Q: What does rSCAN give for a sheet of NbSnS2Se2?
A: The N(E) within ~0.2 eV of EF is 0.404 states/eV per atom.

Task: estimate the PBE result for HfZr2V2N5 (space group R-3m) (+3% biaxial strain parallel to (11-20)).
Answer: N(E) within ~0.2 eV of EF 0.525 states/eV per atom

Task: estimate the SCAN result for Pt2Ni3Ge2Si3 (space group P3m1) (6 GPa).
Answer: N(E) within ~0.2 eV of EF 0.414 states/eV per atom

Q: What does LDA give for titanium aluminide (space group R-3m)?
A: The N(E) within ~0.2 eV of EF is 1.013 states/eV per atom and the Fermi velocity averaged over the Fermi surface is 3.029 10⁵ m/s.

Task: estimate the PBE result for HfMg (space group P-6m2).
Answer: N(E) within ~0.2 eV of EF 0.754 states/eV per atom and Fermi velocity averaged over the Fermi surface 3.620 10⁵ m/s

Task: estimate the PBE result for titanium diselenide (space group P42/nmc) (with the lattice vectors of ZrSe2) (remark: doubtful).
Answer: N(E) within ~0.2 eV of EF 0.297 states/eV per atom

Q: What does r2SCAN give for Pb4C3Ge (space group R3m)?
A: The N(E) within ~0.2 eV of EF is 0.180 states/eV per atom.

Task: estimate the PBE result for a sheet of HfVS4 (+1.6% in-plane uniaxial strain perpendicular to the shortest lattice vector).
Answer: N(E) within ~0.2 eV of EF 0.482 states/eV per atom, spin polarisation near the Fermi level 96.13 %, largest atomic spin magnetic moment 1.042 μ_B, energy relative to the unstrained structure 1.743 meV atom⁻¹ and 2D uniaxial stress σ (positive in tension) 1.101 N/m

Task: estimate the LDA result for WGeSi (space group Cm).
Answer: N(E) within ~0.2 eV of EF 0.152 states/eV per atom

Task: estimate the PBEsol result for Mn2HgSn (space group Pmmm) (remark: not the ground state).
Answer: N(E) within ~0.2 eV of EF 0.823 states/eV per atom, Fermi velocity averaged over the Fermi surface 3.234 10⁵ m/s, spin polarisation near the Fermi level -45.30 % and largest atomic spin magnetic moment 3.438 μ_B

Q: What does PBEsol give for AlCN2 (space group P63/mmc) (remark: doubtful)?
A: The N(E) within ~0.2 eV of EF is 0.314 states/eV per atom.

Q: What does optB88-vdW give for Hg2STe (space group R3m)?
A: The N(E) within ~0.2 eV of EF is 0.089 states/eV per atom.

Q: What does PBE+rVV10L give for MoNbSe4 (space group P-6m2) (at 8 GPa)?
A: The N(E) within ~0.2 eV of EF is 0.430 states/eV per atom.

Task: estimate the PBE+D3(BJ) result for TaSSe (space group P3m1).
Answer: N(E) within ~0.2 eV of EF 0.493 states/eV per atom and Fermi velocity averaged over the Fermi surface 5.357 10⁵ m/s

Task: estimate the r2SCAN+rVV10 result for niobium diselenide (space group P63/mmc) (1 GPa).
Answer: N(E) within ~0.2 eV of EF 0.874 states/eV per atom

Task: estimate the LAK result for IrAl3 (space group R-3m).
Answer: N(E) within ~0.2 eV of EF 0.361 states/eV per atom

Q: What does TPSS give for AgIn (space group P-3m1) (remark: doubtful: the k-mesh, or the interpolation on it, may be too coarse)?
A: The N(E) within ~0.2 eV of EF is 0.287 states/eV per atom and the Fermi velocity averaged over the Fermi surface is 10.12 10⁵ m/s.

Q: What does r2SCAN+rVV10 give for ZnGeS2 (space group P4/nmm) (2 GPa)?
A: The N(E) within ~0.2 eV of EF is 0.226 states/eV per atom.

Q: What does PBEsol give for PtNi3Al4 (space group R3) (-1% strain applied along the [0001] axis) (remark: doubtful)?
A: The N(E) within ~0.2 eV of EF is 0.256 states/eV per atom.

Q: What does PBE give for Fe4Co3Ni (space group P4/mmm)?
A: The N(E) within ~0.2 eV of EF is 0.941 states/eV per atom, the spin polarisation near the Fermi level is -67.79 % and the largest atomic spin magnetic moment is 2.830 μ_B.

Task: estimate the r2SCAN result for MnAu2 (space group I4/mmm).
Answer: N(E) within ~0.2 eV of EF 0.291 states/eV per atom, Fermi velocity averaged over the Fermi surface 9.069 10⁵ m/s, spin polarisation near the Fermi level -6.47 % and largest atomic spin magnetic moment 4.078 μ_B
Experimentally, it has an ordered moment of 3.6 μB (powder, for Mn, 0 K, neutron diffraction).

Q: What does LAK give for CoFe (space group Cmmm) (+4.5% strain applied along the [100] axis)?
A: The N(E) within ~0.2 eV of EF is 0.455 states/eV per atom, the Fermi velocity averaged over the Fermi surface is 6.095 10⁵ m/s, the spin polarisation near the Fermi level is -48.17 % and the largest atomic spin magnetic moment is 2.871 μ_B.
In experiments on unstrained CoFe (CuZn type, Pm-3m), the ordered moment is 3 μB (for Fe, ordered state).

Task: estimate the PW91 result for SnSi2CGe2 (space group Imm2) (+4.5% shear, axes [001] and [100]).
Answer: N(E) within ~0.2 eV of EF 0.224 states/eV per atom

Task: estimate the r2SCAN result for body-centered tetragonal tin (space group I4/mmm) (+2.4% biaxial strain parallel to (110)).
Answer: N(E) within ~0.2 eV of EF 0.508 states/eV per atom, Fermi velocity averaged over the Fermi surface 15.86 10⁵ m/s and mean in-plane stress (negative in compression) 0.906 GPa

Q: What does PBEsol give for Ru2IrNi (space group P-6m2)?
A: The N(E) within ~0.2 eV of EF is 1.040 states/eV per atom, the ħω_p (directional average) is 6.461 eV, the in-plane Drude plasma frequency is 6.602 eV, the unscreened plasma frequency along c is 6.167 eV, the orientation-averaged ρλ product is 5.708 10⁻¹⁶ Ω m² and the in-plane ρ0 × λ (⊥ c) is 5.417 10⁻¹⁶ Ω m².

Q: What does PBE+D3(BJ) give for HfZrNbS6 (space group P3m1) (-1.2% biaxial strain parallel to (0001))?
A: The N(E) within ~0.2 eV of EF is 0.287 states/eV per atom, the energy relative to the unstrained structure is 3.444 meV atom⁻¹ and the mean in-plane stress (negative in compression) is -2.175 GPa.

Q: What does RPBE give for MgAlCH (space group P4/mmm) (-0.75% strain applied along the [110] axis)?
A: The N(E) within ~0.2 eV of EF is 0.113 states/eV per atom, the energy relative to the unstrained structure is 0.277 meV atom⁻¹ and the stress along the uniaxial loading direction (positive for tension) is -1.167 GPa.

Q: What does PBE+D3(BJ) give for SrSnSe3 (space group P63/mmc) (with the lattice vectors of SrSnS3)?
A: The N(E) within ~0.2 eV of EF is 0.476 states/eV per atom.

Task: estimate the revPBE result for ZnAl (space group Pm-3m).
Answer: N(E) within ~0.2 eV of EF 0.374 states/eV per atom and Fermi velocity averaged over the Fermi surface 16.98 10⁵ m/s

Q: What does PBE give for BaLu2Ti (space group P-6m2) (with the lattice vectors of BaLu2Zr)?
A: The N(E) within ~0.2 eV of EF is 1.261 states/eV per atom and the Fermi velocity averaged over the Fermi surface is 2.534 10⁵ m/s.

Q: What does LDA give for La8Se (space group P-62m)?
A: The N(E) within ~0.2 eV of EF is 1.328 states/eV per atom.

Q: What does PW91 give for FeCoPtNi (space group Pmmm) (+1.6% biaxial strain parallel to (001))?
A: The N(E) within ~0.2 eV of EF is 0.735 states/eV per atom, the Fermi velocity averaged over the Fermi surface is 3.304 10⁵ m/s, the spin polarisation near the Fermi level is -52.40 %, the largest atomic spin magnetic moment is 2.950 μ_B, the energy relative to the unstrained structure is 6.515 meV atom⁻¹ and the mean in-plane stress (negative in compression) is 4.440 GPa.